DFT results

C14H4Se12 in No. 2 (constrained to the C14H4S12 lattice) was studied in rVV10, where its calculated band-gap energy equals 0.4 eV.
Within SevenNet-0 (machine-learned potential), Al5N2P2Sb in No. 160 is found to have a GH of 24.55 GPa, a VRH Young's modulus of 66.58 GPa, a C11 of 98.20 GPa, a C12 of 52.94 GPa, a C13 of 64.84 GPa and a C33 of 154.7 GPa.
Within MACE-MPA-0 (machine-learned potential), LuAlSi2 in No. 164 is found to have a K0 of 90 GPa.
Within HSE06 hybrid DFT, Cu2ZnGeS4 in No. 39 is found to have a calculated band-gap energy of 1.6 eV. In experiments on Cu2ZnGeS4 (phase not stated), the optical gap is 2.15 eV.
Within DFT (PBEsol), ScTa6Nb2 in No. 164 is found to have a DOS within ~0.2 eV of EF of 1.248 states/eV per atom.
Au4Zn2Al in No. 139 (+2.4% (001) biaxial strain) was studied in DFT-LDA, where its DOS within ~0.2 eV of EF equals 0.302 states/eV per atom.
D024 TiPt3 in No. 194 (applied [0001]–[11-20] shear of +3.38%) was studied in MEAM (force field), where its E(ε) − E(0) equals 3.952 meV atom⁻¹ and its stress in shear equals 2.433 GPa.
Hf4NiPd7Pb4 in No. 215 was studied in r2SCAN meta-GGA, where its V/N equals 18 Å^3/atom.
Within PET-OMat-S (machine-learned potential), FeAg2Cu3Sn6 in No. 156 is found to have a GH of 18.40 GPa, a VRH Young's modulus of 50.37 GPa, a C11 of 80.51 GPa, a C12 of 58.09 GPa, a C13 of 51.25 GPa and a C33 of 93.70 GPa.
Pt4Ni3Sn in No. 139 (antiferromagnetic order between adjacent (100) planes) was studied in HSE06 hybrid DFT (remark: doubtful: it includes the strain energy of another functional's geometry), where its total energy relative to the FM-initialised calculation equals 93.61 meV per Ni atom.
ordered In0.2Al0.8P0.4As0.6 in No. 119 was studied in HSE06 hybrid DFT, where its V/N equals 23 Å^3/atom.
GeH3BrClF in No. 62 was studied in HSE06+D3(BJ), where its formation energy equals -0.4 eV atom⁻¹.
Within HSE06+D3(BJ), C7H12Cl6N6O6 in No. 5 (at a pressure of 1 GPa) is found to have a V/N of 11 Å^3/atom. Measurements on C7H12Cl6N6O6 (C2) at ambient pressure find a volume of 12.30 Å³/atom (295 K, diffraction).
URu4B in No. 191 was studied in DFT (PBEsol), where its V/N equals 14 Å^3/atom.
ordered TiSnS3.5Se0.5 in No. 156 was studied in DFT-LDA (remark: doubtful: the gap is so narrow that the bands may be crossed or inverted), where its calculated band-gap energy equals 0.1 eV.
BaP2HfO6 in No. 148 was studied in DFT (PBEsol), where its C13 equals 51.91 GPa, its C33 equals 91.54 GPa, its C44 equals 37.02 GPa, its polycrystalline Poisson's ratio ν (Hill average) equals 0.268, its vL (polycrystal) equals 4.689 km s⁻¹ and its isotropic aggregate VS equals 2.640 km s⁻¹.
MnPtNi2 in No. 123 was studied in r2SCAN meta-GGA, where its calculated band-gap energy equals 0.0 eV.
wolframite-type MnMoO4 in P2/c was studied in HSE06 hybrid DFT (remark: not the ground state), where its maximum local spin moment equals 4.509 μB and its median energy of optical transitions equals 5.617 eV.
CsPbCO3H in No. 187 (at a pressure of 1.5 GPa) was studied in DFT (PBEsol), where its V/N equals 17 Å^3/atom.
TiMo4Al in No. 12 (+1.5% [001] uniaxial strain) was studied in PET-OMat-S (machine-learned potential), where its E(ε) − E(0) equals 2.436 meV atom⁻¹ and its σ (uniaxial, tension positive) equals 3.287 GPa.
UIrSi in No. 62 (+1.5% (001) biaxial strain) was studied in EV93, where its DOS within ~0.4 eV of EF equals 1.495 states/eV per atom, its near-EF spin polarization equals 48.82 % and its maximum local spin moment equals 1.451 μB.
Mo2CrN in No. 194 was studied in r2SCAN+rVV10, where its V/N equals 13 Å^3/atom.
Within r2SCAN meta-GGA, Ni2AgIn2 in No. 156 is found to have a DOS within ~0.2 eV of EF of 0.560 states/eV per atom, a GH of 35.96 GPa, a VRH Young's modulus of 97.41 GPa, a C11 of 163.5 GPa, a C12 of 100.0 GPa and a C13 of 69.17 GPa.
MgAl2SnO6 in P-3m1 was studied in HSE06+D3, where its calculated band-gap energy equals 1.7 eV.
Within HSE06 hybrid DFT, PbSnSTe in No. 160 is found to have a calculated minimum direct band gap of 0.473 eV.
Within r2SCAN+rVV10, C6Cl4S6Ru2 in No. 12 (at a pressure of 2 GPa) is found to have a V/N of 23 Å^3/atom.
Within HSE06 hybrid DFT, BaBi2N2 in No. 139 is found to have a calculated band-gap energy of 0.0 eV.
Cd2Zn5S4Se3 in No. 160 was studied in r2SCAN meta-GGA, where its V/N equals 22 Å^3/atom.
Within r2SCAN meta-GGA, ZrCo2Ga Heusler alloy (-2% (001) biaxial strain) is found to have a magnetic moment per atom of 0.3 μ_B/atom.
Within DFT (PBEsol), FeCo2Ga4 in No. 139 (+2.4% (001) biaxial strain) is found to have a unit-cell parameter a of 5.738 Å, a lattice constant c of 5.539 Å, a calculated density of 8.244 g/cm^3, an average nearest-neighbor distance ⟨dNN⟩ of 2.456 Å, a minimum distance from Ga to its nearest neighbors of 2.456 Å and a longest Ga–X distance (X = first-shell neighbor) of 2.456 Å.
C2H5NO2 in P21 (at 4 GPa) was studied in revM06, where its calculated minimum direct band gap equals 9.139 eV.
Within r2SCAN meta-GGA, Ba2HfS4 in No. 55 is found to have a directionally averaged hole effective mass (harmonic mean) of 0.645 m₀, a GH of 26.75 GPa, a VRH Young's modulus of 68.32 GPa, a polycrystalline Poisson's ratio ν (Hill average) of 0.277 and a vL (polycrystal) of 4.167 km s⁻¹.